compound & symmetry & system & method & calculated band gap E_g [eV] & expt. \\
\hline
nickel monosilicide(010) slab & Pmmn & 6.5 Å thin film & DFT (PBEsol) & 0.00 & bulk NiSi (Pnma): band gap 0 eV (a metal, no gap) \\